Simulation summary

* GaAl<sub>2</sub>MoSc<sub>2</sub> [No. 12]: HSE06 hybrid DFT (remark: without LO-TO splitting) ω<sub>max</sub>(Γ) 427 cm⁻¹
* AlNb<sub>2</sub>C [No. 166]: HSE06 hybrid DFT (remark: without LO-TO splitting) ω<sub>max</sub>(Γ) 674 cm⁻¹
* ordered Sc<sub>0.6</sub>Ga<sub>0.2</sub>Al<sub>0.2</sub>N [No. 160]: DFT (PBEsol) (remark: without LO-TO splitting) ω<sub>max</sub>(Γ) 758 cm⁻¹
* L21 AlCu<sub>2</sub>Ti, +1% (110) biaxial strain: HISS (remark: without LO-TO splitting) ω<sub>max</sub>(Γ) 302 cm⁻¹
* PbIrRuO<sub>6</sub> [No. 149], at 8 GPa: DFT (PBEsol) (remark: without LO-TO splitting) ω<sub>max</sub>(Γ) 621 cm⁻¹
* Pb<sub>4</sub>GeSe<sub>3</sub>Te<sub>2</sub> [No. 160], using the Pb<sub>4</sub>SnSe<sub>3</sub>Te<sub>2</sub> cell parameters: DFT (PBEsol) (remark: without LO-TO splitting) ω<sub>max</sub>(Γ) 144 cm⁻¹
* Hg<sub>3</sub>Cd<sub>3</sub>Se<sub>5</sub>Te [No. 156]: Stillinger-Weber (force field) (remark: without LO-TO splitting) ω<sub>max</sub>(Γ) 251 cm⁻¹
* CaB<sub>2</sub>ZrO<sub>6</sub> [No. 167]: r2SCAN meta-GGA (remark: without LO-TO splitting) ω<sub>max</sub>(Γ) 1243 cm⁻¹
* CuAl2AsS2 [I-4m2]: PET-OMAD-S (machine-learned potential) (remark: without LO-TO splitting) ω<sub>max</sub>(Γ) 438 cm⁻¹
* AlLuO₆Y₂ [R-3], ε_biax = -2% in the (10-10) plane: DFT (PBEsol) (remark: without LO-TO splitting) ω<sub>max</sub>(Γ) 708 cm⁻¹
* Cd3HgSe4 [I-42m]: DFT (PBEsol) (remark: without LO-TO splitting) ω<sub>max</sub>(Γ) 190 cm⁻¹
* Sc<sub>2</sub>N [No. 164]: vdW-DF-cx (remark: without LO-TO splitting) ω<sub>max</sub>(Γ) 466 cm⁻¹
* Zn<sub>3</sub>Cd<sub>4</sub>S<sub>6</sub>Se [No. 160]: Stillinger-Weber (force field) (remark: without LO-TO splitting) ω<sub>max</sub>(Γ) 445 cm⁻¹
* GaPdRuZr [No. 119]: DFT (PBEsol) (remark: without LO-TO splitting) ω<sub>max</sub>(Γ) 222 cm⁻¹
* Hg<sub>6</sub>MgSe<sub>5</sub>Te<sub>2</sub> [No. 160]: r2SCAN meta-GGA (remark: without LO-TO splitting) ω<sub>max</sub>(Γ) 304 cm⁻¹
* Sn<sub>3</sub>Se<sub>4</sub>TeS [No. 8], using the Pt<sub>3</sub>Se<sub>4</sub>TeS cell parameters: r²SCAN+rVV10 (remark: without LO-TO splitting) ω<sub>max</sub>(Γ) 303 cm⁻¹
* ordered AgNa<sub>0.5</sub>Li<sub>0.5</sub>ZnSe<sub>2</sub> [No. 21]: PET-OMat-S (machine-learned potential) (remark: without LO-TO splitting) ω<sub>max</sub>(Γ) 405 cm⁻¹
* PtNiCo<sub>2</sub>Zr<sub>8</sub> [No. 89]: r2SCAN meta-GGA (remark: without LO-TO splitting) ω<sub>max</sub>(Γ) 208 cm⁻¹
* Zr<sub>5</sub>C<sub>2</sub>N<sub>3</sub> [No. 187]: PET-OMat-S (machine-learned potential) (remark: without LO-TO splitting) ω<sub>max</sub>(Γ) 552 cm⁻¹
* Nb<sub>2</sub>O<sub>5</sub> [No. 12], uniaxial ε_[100] = +1.6%, ε<sub>⊥</sub> = 0: r2SCAN meta-GGA (remark: without LO-TO splitting) ω<sub>max</sub>(Γ) 954 cm⁻¹; vs measured: unstrained Nb2O5 (N, C2/m): highest zone-centre phonon 995 cm⁻¹ (298 K)
* Cu<sub>3</sub>YP<sub>2</sub> [No. 164]: r2SCAN meta-GGA (remark: without LO-TO splitting) ω<sub>max</sub>(Γ) 291 cm⁻¹
* B3N2P [I-4m2], +4.5% uniaxial strain along [100], other dimensions held: GFN1-xTB (tight binding) (remark: without LO-TO splitting) ω<sub>max</sub>(Γ) 949 cm⁻¹
* L12 Pt3Ga [Pm-3m]: DFT (PBEsol) (remark: without LO-TO splitting) ω<sub>max</sub>(Γ) 198 cm⁻¹
* TaBi<sub>2</sub>NaO<sub>6</sub> [No. 146], -1.5% (10-10) biaxial strain: r2SCAN meta-GGA (remark: without LO-TO splitting) ω<sub>max</sub>(Γ) 734 cm⁻¹
* AlFeMnW [No. 216], -1% (001) biaxial strain: SevenNet-0 (machine-learned potential) (remark: without LO-TO splitting) ω<sub>max</sub>(Γ) 341 cm⁻¹
* CuBi3O6 [P2/m]: MACE-MPA-0 (machine-learned potential) (remark: without LO-TO splitting) ω<sub>max</sub>(Γ) 525 cm⁻¹
* CoSn-type InNi: HSEsol (remark: without LO-TO splitting) ω<sub>max</sub>(Γ) 253 cm⁻¹
* MgHg4STe4 [I-4m2], -1.5% biaxial strain in the (001) plane: r2SCAN meta-GGA (remark: without LO-TO splitting) ω<sub>max</sub>(Γ) 277 cm⁻¹
* FeRuTiGe [No. 216]: PET-OMat-S (machine-learned potential) (remark: without LO-TO splitting) ω<sub>max</sub>(Γ) 261 cm⁻¹
* ordered Sn<sub>0.5</sub>Ge<sub>2</sub>Si<sub>0.5</sub>N<sub>4</sub> [No. 160]: DFT (PBEsol) (remark: without LO-TO splitting) ω<sub>max</sub>(Γ) 827 cm⁻¹
* SnCuScMg [No. 216], using the MgScPdSn cell parameters: PET-OMAD-S (machine-learned potential) (remark: without LO-TO splitting) ω<sub>max</sub>(Γ) 227 cm⁻¹
* rutile GeO2 [P42/mnm], +5.4% shear strain between [001] and [100]: DFT (PBEsol) (remark: without LO-TO splitting) ω<sub>max</sub>(Γ) 820 cm⁻¹; vs measured: unstrained GeO2 (rutile, P42/mnm): highest zone-centre phonon 870 cm⁻¹ (single crystal, nonpolarized backscattering Raman)